First-principles data

Compound & Space group & System & Functional & Remark & Volume [Å³ per atom] & expt. \\
\hline
C$_{7}$H$_{8}$N$_{2}$O$_{2}$ & P-1, triclinic & - & vdW-DF2 & - & 9.7 & volume = 10.10 Å³/atom (223 K, diffraction) \\
CrHf$_{2}$NbN$_{4}$ & I-4m2, tetragonal & - & PET-OMat-S (machine-learned potential) & - & 11.0 & - \\
ZrCuGe & P4/nmm, tetragonal & - & BLYP & - & 17.4 & - \\
Sb2S2Te & I4/mmm & - & SevenNet-l3i5 (machine-learned potential) & - & 25.2 & - \\
HfRh4In2Si & P4/mmm & -1% biaxial strain in the (001) plane & HSEsol & - & 15.0 & - \\
GeAs$_{2}$Te$_{4}$ & R-3m, rhombohedral & uniaxially strained by -2% along [11-20] & rev-vdW-DF2 & - & 27.6 & - \\
RhAlCu$_{2}$ & Pmm2, orthorhombic & - & WC & - & 12.8 & - \\
CaRh$_{3}$Ga$_{2}$ & P6/mmm, hexagonal & - & HSE & - & 17.1 & - \\
W$_{4}$CuAgGa$_{2}$ & Pm, monoclinic & - & SevenNet-0 (machine-learned potential) & doubtful: it relaxed to a cell whose proportions differ from the given one's by over 8% & 15.7 & - \\
CdTe & P6$_{3}$/mmc, hexagonal & pressure: 4 GPa & r²SCAN & - & 31.4 & CdTe (F-43m) at ambient pressure: volume = 34.01 Å³/atom (diffraction) \\
YTiF$_{6}$ & Fm-3m, cubic & - & GGA-PBEsol & - & 17.5 & - \\
ReB$_{3}$ & R-3m, rhombohedral & (0001) plane strained biaxially by +1.5% & r²SCAN & - & 9.3 & - \\
stannite Ag$_{2}$ZnSiSe$_{4}$ & I-42m, tetragonal & (001) plane strained biaxially by -1% & SevenNet-l3i5 (machine-learned potential) & - & 24.8 & - \\
TaWIr$_{6}$ & P-6m2, hexagonal & (0001) plane strained biaxially by +2% & GGA-PBEsol & - & 14.9 & - \\
Sr$_{3}$WS$_{6}$ & C2/m, monoclinic & - & GGA-PBEsol & - & 24.8 & - \\
Ag$_{2}$MgSiO$_{4}$ & I-4, tetragonal & pressure: 6 GPa & SCAN & - & 12.3 & - \\
BaSrAu$_{3}$Pb$_{4}$As & Pmm2, orthorhombic & - & r2SCAN+SOC & - & 28.4 & - \\
WHf$_{3}$S$_{4}$Se$_{4}$ & R3m, rhombohedral & - & PET-MAD-S 1.6 (machine-learned potential) & - & 23.1 & - \\
Li$_{4}$SiGeS$_{6}$ & Cm, monoclinic & (001) plane strained biaxially by -1.5% & GGA-PBEsol & - & 19.0 & - \\
MgZn5S5Se & P3m1 & - & SevenNet-l3i5 (machine-learned potential) & - & 21.3 & - \\
V$_{2}$MoO$_{8}$ & Cmm2, orthorhombic & uniaxially strained by +1.5% along [100] & GGA-PBEsol & - & 13.0 & unstrained V2MoO8 (Cmm2): volume = 13.18 Å³/atom (diffraction) \\
InAl$_{2}$ & I4/mmm, tetragonal & - & r²SCAN & - & 19.4 & - \\
Ba$_{3}$CaTe$_{2}$Se$_{2}$ & Pm, monoclinic & - & HSE & - & 37.2 & - \\
CsCdCoH6 & P312 & at 3 GPa & vdW-DF3-opt1 & - & 12.3 & - \\